Computed values

NaAs₃ (R3̄m) by WC => mean atomic volume 33.3 Å³/atom
TlYS₂ (R3̄m) by DFT-PBEsol => mean atomic volume 25.0 Å³/atom
CaC₂ (calcium carbide) (I4/mmm), (100) biaxial strain, ε = +1.6% by PET-OMAD-S (machine-learned potential) => mean atomic volume 15.8 Å³/atom; vs experiment: unstrained CaC2 (P-1): volume = 16.32 Å³/atom (diffraction)
GaN (gallium nitride) by RPBE => mean atomic volume 12.2 Å³/atom; vs experiment: volume = 11.52 Å³/atom (diffraction)
HfNb₃B₈ (P6/mmm) by DFT-PBE => mean atomic volume 9.4 Å³/atom
ScNi (Pm3̄m), at 12 gigapascals by DFT (LDA) => mean atomic volume 13.5 Å³/atom; vs experiment: ScNi (Pm-3m) at ambient pressure: volume = 15.94 Å³/atom (diffraction)
MgS (P63mc) by PET-OMat-S+D3(BJ) (machine-learned potential) => mean atomic volume 22.2 Å³/atom; vs experiment: MgS (Fm-3m): volume = 17.61 Å³/atom (diffraction)
HfSiC₂ (R3m), (0001) biaxial strain, ε = -1.2% by SCAN => mean atomic volume 12.8 Å³/atom
RhRu₃ (P6̄m2) by DFT-r2SCAN => mean atomic volume 13.5 Å³/atom
Au (Fm-3m), +1% biaxial strain in the (001) plane by DFT-PBE => mean atomic volume 18.2 Å³/atom; vs experiment: unstrained Au (Fm-3m): volume = 16.96 Å³/atom (diffraction)
ZnO (F-43m), -1.2% biaxial strain in the (001) plane by PBE+D3 => mean atomic volume 12.1 Å³/atom; vs experiment: unstrained ZnO (P63mc): volume = 11.80 Å³/atom (diffraction)
LaP (P63/mmc) by MACE-MPA-0 (machine-learned potential) => mean atomic volume 28.3 Å³/atom; vs experiment: LaP (Fm-3m): volume = 27.18 Å³/atom (diffraction)
MgCN₂ (magnesium cyanamide) (R3̄m), (0001) biaxial strain, ε = -1.2% by DFT-PBE => mean atomic volume 11.1 Å³/atom
Al₂PSb (P3m1) by DFT-PBEsol => mean atomic volume 24.6 Å³/atom
hcp Y (P63/mmc), at 4 GPa by DFT (LDA) => mean atomic volume 27.7 Å³/atom; vs experiment: Y (P63/mmc) at ambient pressure: volume = 33.18 Å³/atom (diffraction)
B2 PdCu (Pm3̄m) by EAM (force field) => mean atomic volume 13.7 Å³/atom; vs experiment: volume = 13.34 Å³/atom (diffraction)
La2Se2S (P-3m1) by DFT-PBEsol (remark: doubtful: it relaxed to a cell whose proportions differ from the given one's by over 8%) => mean atomic volume 27.2 Å³/atom
Co₄GeSi₃ (R3) by DFT (LDA) => mean atomic volume 10.7 Å³/atom
Rb₃KI₄ (Pm3̄m) by DFT-PBEsol => mean atomic volume 47.4 Å³/atom
GaBNP (P3m1), (0001) biaxial strain, ε = +1.2% by DFT-PBEsol => mean atomic volume 12.0 Å³/atom
AlB₂N₂P (P3m1) by DFT-PBEsol => mean atomic volume 9.5 Å³/atom
wurtzite silicon carbide, (112̄0) biaxial strain, ε = +0.8% by PBE+D4 => mean atomic volume 10.4 Å³/atom; vs experiment: unstrained SiC (P63mc): volume = 10.34 Å³/atom (diffraction)
InGaN₂ (R3m) by GFN1-xTB (tight binding) => mean atomic volume 14.9 Å³/atom
zincblende beryllium telluride by DFT-PBE => mean atomic volume 22.7 Å³/atom
stishovite (silica) (P4₂/mnm), at 16 gigapascals by PET-OMAD-S (machine-learned potential) => mean atomic volume 7.5 Å³/atom; vs experiment: SiO2 (P42/mnm) at ambient pressure: volume = 7.75 Å³/atom (diffraction)
Ga₃P₂Sb (Imm2) by DFT-PBEsol => mean atomic volume 22.6 Å³/atom
cassiterite (tin dioxide), (001) biaxial strain, ε = -1% by DFT-PBEsol => mean atomic volume 12.0 Å³/atom; vs experiment: unstrained SnO2 (P42/mnm): volume = 11.92 Å³/atom (diffraction)
TaSiC₂ (P4̄m2) by DFT-r2SCAN => mean atomic volume 12.2 Å³/atom
scheelite SrWO4 (I41/a) by DFT-PBEsol => mean atomic volume 14.5 Å³/atom
gamma-magnesium orthosilicate, (001) biaxial strain, ε = -0.8% by DFT-PBEsol => mean atomic volume 9.3 Å³/atom; vs experiment: unstrained Mg2SiO4 (Fd-3m): volume = 9.36 Å³/atom (diffraction)
LiF (lithium fluoride), at 3 gigapascals by DFT-PBEsol => mean atomic volume 7.8 Å³/atom; vs experiment: LiF (Fm-3m) at ambient pressure: volume = 8.17 Å³/atom (diffraction)
Ti₂AlCu (P4mm) by DFT-PBEsol => mean atomic volume 14.9 Å³/atom